| compound | space group | system | theory | remark | result | lab value |
|---|---|---|---|---|---|---|
| Cs4Zn3CrO8 | P-4, no. 81 | - | HSE06 | - | computed Eg^dir 2.39 eV; bandgap calculated with spin–orbit coupling (SOC) 2.28 eV | - |
| Fe3Ir4Si | R-3m, no. 166 | - | r2SCAN | - | E_f -0.18 eV per atom | - |
| Ta2NO7 | P-1, no. 2 | - | r2SCAN+rVV10 | - | calculated density 6.60 g/cm³; energy relative to competing phases 42 meV per atom; E_coh per atom 6.36 eV per atom | - |
| Y2Sc3Ni3 | Cmcm, no. 63 | - | r2SCAN | - | E_f -0.29 eV per atom | - |
| Sc4AlN5 | P3m1, no. 156 | - | r2SCAN | - | largest atomic magnetic moment 0.27 μ_B; Js 0.01 T; Fermi-level spin polarization magnitude 45 %; energy advantage of parallel spin alignment over the best alternative arrangement 4 meV per magnetic atom | - |
| BaRuO4 | I4_1/amd, no. 141 | - | r2SCAN | - | E_f -1.76 eV per atom | - |
| scandium aluminate | P6_3/mmc, no. 194 | - | r2SCAN+U | - | magnetic moment 0.00 μB/atom | - |
| YMgAuO3 | P3 | - | r2SCAN | - | computed Eg^dir 0.71 eV | - |
| K2TeSe3 | P2_1/c, no. 14 | - | r2SCAN+rVV10 | - | E_f -0.83 eV per atom | - |
| holmium oxychloride | R-3m, no. 166 | start: r²SCAN | GW (G0W0 from r2SCAN) | 4f levels left out | computed E_gap 6.97 eV | - |
| Fe2TiSi | Cmcm | - | HSE06 | - | computed Eg^dir 1.52 eV | Fe2TiSi (full Heusler L2_1, Fm-3m): band gap = 0.4 eV (film, 300 K, optical absorption) |
| GeRuO3 | Cmc21 | - | r2SCAN | the magnetic order is undecided | largest atomic magnetic moment 1.11 μ_B; Js 0.05 T; Fermi-level spin polarization magnitude 15 %; energy advantage of parallel spin alignment over the best alternative arrangement -5 meV per magnetic atom | - |
| Mn5O8 | C2/m, no. 12 | - | HSE06 | - | computed Eg^dir 2.66 eV; calculated density 4.94 g/cm³; energy relative to competing phases 19 meV per atom | density = 4.85 g/cm³ (monoclinic, 293 K) |
| Mg2HfSnN4 | I-4, no. 82 | - | r2SCAN+rVV10 | - | mean atomic volume 13.9 Å^3/atom | - |
| LiCa2Cu4FeO8 | P-4m2, no. 115 | - | r2SCAN+U | - | mean atomic volume 10.7 Å^3/atom | - |
| Zn3In2O4 | R-3m, no. 166 | - | r2SCAN | - | mean atomic volume 14.3 Å^3/atom | - |